- C13H8ClNO4 (Cc, No. 9): r2SCAN+rVV10 electrons per atom (filled shells, N 2p) 1.8, band centre from the valence band top (filled shells, N 2p) -7.74 eV, electrons per atom (filled shells, Cl 3p) 5.0, band centre from the valence band top (filled shells, Cl 3p) -2.86 eV
- NaZnAsS3 (P21/m): r2SCAN + SOC valence spin splitting 0.00 meV, valence spin splitting coefficient α 0.00 eV Å, conduction spin splitting 0.00 meV, conduction spin splitting coefficient α 0.00 eV Å
- Sr2AgSn3 (Cm): r²SCAN absorption of a small sphere in water (400 to 700 nm) 14 μm²/μm³, absorption of a small sphere in water (700 to 1350 nm) 4.9 μm²/μm³
- GeIr2Se5 (P2/m, No. 10): r2SCAN+rVV10 elastic constant (C46) -2.1 GPa
- intermetallic Ti4V2Mo5 (P-1, No. 2): r²SCAN resistivity times mean free path along worst axis 18.5 ×10⁻¹⁶ Ω m²
- Sr2PmPaS6 (P21/c): r2SCAN+rVV10 mean Bader basin volume (Sr) 19.4 Å³, mean Bader basin volume (Pm) 18.2 Å³, mean Bader basin volume (Pa) 18.4 Å³, mean Bader basin volume (S) 31.7 Å³
- C6H4Cl2N2Ni (Pnma, No. 62): r2SCAN+rVV10 electron density of states mass 6.9 m_e, effective density of conduction states at 300 K 4.5e+20 per cm³, distance to the next conduction band of its spin 0.00 eV, hole mass 2.1 m_e, hole density of states mass 3.8 m_e, effective density of valence states at 300 K 1.9e+20 per cm³
- barium nickel chloride Ba2NiCl6 (P21/c, No. 14): r2SCAN+U+rVV10 Neel temperature 3.2 K, mean field temperature 4.2 K, Curie Weiss temperature -4.5 K, magnon bandwidth 1.1 meV, fastest magnon speed 0.83 km/s, slowest magnon speed 0.52 km/s
- Hg2KSeBr8 (P-1, No. 2): r2SCAN+rVV10 sizes of spin moments (with spin-orbit coupling, Se) 0.38 μB
- Y3SbS2 (P-3m1, No. 164): r²SCAN reflectance (450 nm) 22 %, reflectance (550 nm) 33 %, reflectance (633 nm) 45 %, reflectance (650 nm) 46 %
- FeNa3B4O9 (P21/m, No. 11): r2SCAN+U formation energy -2.4 eV/atom
- rhombohedral ferric fluoride: r2SCAN+U net magnetic moment 0.0 μB/atom
- intermetallic Hf9InSn2 (P4/mmm, No. 123): r²SCAN resistivity times mean free path along worst axis 26.9 ×10⁻¹⁶ Ω m²
- potassium sodium rhodium bromide KNa2RhBr6 (R3, No. 146): r2SCAN+rVV10 energy above hull 73 meV/atom, cohesive energy 3.06 eV/atom, density 3.81 g/cm³
- intermetallic BaIr2In9 (P6/mmm, No. 191): r²SCAN states at the Fermi level 0.16 per eV per atom
- intermetallic LaYPdCu (Amm2, No. 38): r²SCAN colour CIELAB (L*) 76, colour CIELAB (a*) 0.00, colour CIELAB (b*) 9, colour CIELAB (C*) 9
- Cu5Zn5Ga2 (R-3m): r²SCAN resistivity times mean free path along worst axis 15.4 ×10⁻¹⁶ Ω m²
- cesium magnesium gallium fluoride CsMgGaF6 (Imma, No. 74): r²SCAN nearest neighbours (Ga–F) 1.87 Å, nearest neighbours (Mg–F) 1.94 Å, nearest neighbours (Cs–F) 3.05 Å
- WNi4Pt (F-43m): r²SCAN electrons per atom (filled shells, W 5d) 5.0, band centre from the Fermi level (filled shells, W 5d) -3.51 eV, electrons per atom (filled shells, Ni 3d) 8.8, band centre from the Fermi level (filled shells, Ni 3d) -2.37 eV, electrons per atom (filled shells, Pt 5d) 8.9, band centre from the Fermi level (filled shells, Pt 5d) -4.11 eV
- sodium nickel rhodium fluoride Na2NiRhF8 (Cmmm, No. 65): r2SCAN+U shifted to the HSE06 gap onset of direct absorption at 10 per μm 3.57 eV, direct absorption at 589 nm 0.028 per μm, efficiency of an ideal solar cell 0.5 μm thick by direct absorption 14.9 %
- LaTaN3 (P21/c): r²SCAN distance to the next valence band 0.41 eV
- intermetallic Ba3In2Sn4 (C2/m, No. 12): r²SCAN states at the Fermi level 0.13 per eV per atom
- distrontium divanadate (Cmc21, No. 36): r²SCAN volume 13 Å³/atom; vs experiment: Sr2V2O7 (P41): volume = 14.50 Å³/atom (diffraction)
- La2AgAu3Si4 (P-4m2): r²SCAN electrons per atom (filled shells, Au 5d) 9.5, band centre from the Fermi level (filled shells, Au 5d) -5.87 eV, electrons per atom (filled shells, Si 3p) 3.0, band centre from the Fermi level (filled shells, Si 3p) -3.55 eV
- TaHfCN (R3m, No. 160): r²SCAN unscreened plasma energy of free electrons 6.97 eV, least unscreened plasma energy over polarisations 5.37 eV, lowest plasmon 23.36 eV, plasmonic quality −ε1/ε2 at 633 nm 1.4, sunlight absorbed by an opaque piece 28 %, daylight through a 10 nm film 43 %
- half-Heusler NiGdSb: r²SCAN largest spin moment within a sphere 7.04 μB
- intermetallic ZrAu3Zn6 (P21/m, No. 11): r²SCAN field gradient Vzz (Zr) -4.87 ×10²¹ V/m², field gradient's asymmetry (Zr) 0.28, quadrupole coupling size (Zr) 20.7 MHz, highest NQR line (Zr) 6.12 MHz
- intermetallic Ra2Au (Pnnm, No. 58): r²SCAN interband ε2 (0.5 eV) 16, interband ε2 (0.75 eV) 27, interband ε2 (1 eV) 26, interband ε2 (1.25 eV) 24, interband ε2 (1.5 eV) 19, interband ε2 (2 eV) 13
- francium cerium copper sulfide FrCeCuS3 (Cmcm, No. 63): r2SCAN+rVV10 field gradient Vzz (Fr) 17.4 ×10²¹ V/m², field gradient's asymmetry (Fr) 0.86, field gradient Vzz (Ce) 6.57 ×10²¹ V/m², field gradient's asymmetry (Ce) 0.48, field gradient Vzz (Cu) 0.50 ×10²¹ V/m², field gradient's asymmetry (Cu) 0.90
- RuYGeSi (P21/m, No. 11): r²SCAN (remark: metallic, and in good metals electrons carry most of the heat) bulk over shear modulus 2.26, longitudinal sound speed 5.57 km/s, transverse sound speed 2.94 km/s, mean sound speed 3.28 km/s, Debye temperature 371 K, minimum lattice thermal conductivity 0.92 W/(m K)
- intermetallic CuZn2Ga (P4/mmm, No. 123): r²SCAN unscreened plasma energy of free electrons 8.98 eV, least unscreened plasma energy over polarisations 6.92 eV, lowest plasmon 13.02 eV, plasmonic quality −ε1/ε2 at 633 nm 0.71, sunlight absorbed by an opaque piece 21 %, daylight through a 10 nm film 17 %
- silver cobalt chloride Ag2CoCl4 (I-42m, No. 121): r2SCAN+U+rVV10 nearest neighbours (Co–Cl) 2.29 Å, nearest neighbours (Ag–Cl) 2.59 Å